GaInP₂ [No. 156], +3% biaxial strain in the (0001) plane / MACE-MPA-0 (machine-learned potential) / energy relative to the unstrained cell: 17.78 meV/atom / mean in-plane stress, positive in tension: 3.795 GPa
Al₂SeS [No. 10] / GGA-PBEsol / mean distance from the Al site to its 4 nearest neighbours: 2.429 Å
Au₈TaZr [No. 83] / MACE-MPA-0 (machine-learned potential) / formation energy: -0.20 eV/atom
CoVGe [No. 62], -1% biaxial strain in the (100) plane / PBEsol+DMFT / largest lasting moment of a d shell in the paramagnet: 0.355 μB / largest instantaneous moment of a d shell: 1.945 μB / mass enhancement of the quasiparticles: 1.433
Ga₄In₂TeS₃Se₂ [No. 8], +4.5% shear strain between [010] and [001] / r2SCAN+D3(BJ) / mean electron effective mass: 0.27 m_e
RhTa₅ [No. 65], +3% uniaxial strain along [100] / DFT-LDA (remark: doubtful: the average over energy may be far from the value at the Fermi level itself, and can even change the other way) / density of states within about 0.2 eV of the Fermi level: 0.712 states/eV per atom
Li₂RbCsBr₄ [No. 44], +3.6% shear strain between [100] and [010] / GGA-PBEsol / mean electron effective mass: 0.37 m_e
Fe₅Nb₄Sc [No. 123], +2.4% uniaxial strain along [100] / GGA-PBEsol / volume: 14.1 Å³/atom
VAu [P4/mmm] / WC / calculated band gap: 0.00 eV
InPd₂ [No. 62] / GGA-PBEsol / density of states within about 0.4 eV of the Fermi level: 0.405 states/eV per atom
TaW2N3 [R32], on the lattice of TaV2N3 / HSE / elastic constant C33: 1174 GPa / elastic constant C44: 285.3 GPa / Poisson's ratio (Hill average): 0.298 / longitudinal speed of sound in a polycrystal: 7.594 km/s / transverse speed of sound in a polycrystal: 4.073 km/s / elastic Debye temperature: 647.0 K
Sb2AsTe [C2/m], +3% shear strain between [010] and [100] / HISS / calculated band gap: 0.00 eV
Bi₂Ga₄SeS [No. 119] / HSE / formation energy: -0.12 eV/atom
Ga2Mg5Bi [I4/mmm], +0.8% biaxial strain in the (001) plane / v2-sregTM / density of states within about 0.2 eV of the Fermi level: 0.404 states/eV per atom
ZnSe [P63mc] / r²SCAN / volume: 22.8 Å³/atom; vs measured: ZnSe (F-43m): volume 22.76 Å³/atom (diffraction)
ZnCl₂ [No. 166] / HSE / calculated band gap: 5.70 eV
Al₂NiRuCo₄ [No. 65] / MACE-MPA-0 (machine-learned potential) / volume: 11.9 Å³/atom
LiPtBa₄ [No. 12] / HSE / volume: 52.7 Å³/atom
HgZn₂Co₃Zr₃ [No. 38] / HSE / calculated band gap: 0.00 eV
HgPt₄Sc₅ [No. 123] / r²SCAN / volume: 18.5 Å³/atom
TaS₂ [No. 136] / HSE / volume: 20.0 Å³/atom; vs measured: TaS2 (Fmm2): volume 35.06 Å³/atom (diffraction)
SnInFe₁₀ [No. 12] / r²SCAN / density: 8.291 g/cm³ / mean distance to the nearest neighbour: 2.517 Å / lattice constant a: 8.385 Å / lattice constant b: 8.467 Å / lattice constant c: 4.937 Å / β of the conventional cell: 115.1 °
TaCu2 [I4/mmm] / MACE-MPA-0 (machine-learned potential) / lowest optical phonon at the zone centre (negative if imaginary): 108.6 cm⁻¹
PdRb₂SSe [No. 12], C2/m order with 50% unlike pairs / GGA-PBEsol / formation energy: -0.90 eV/atom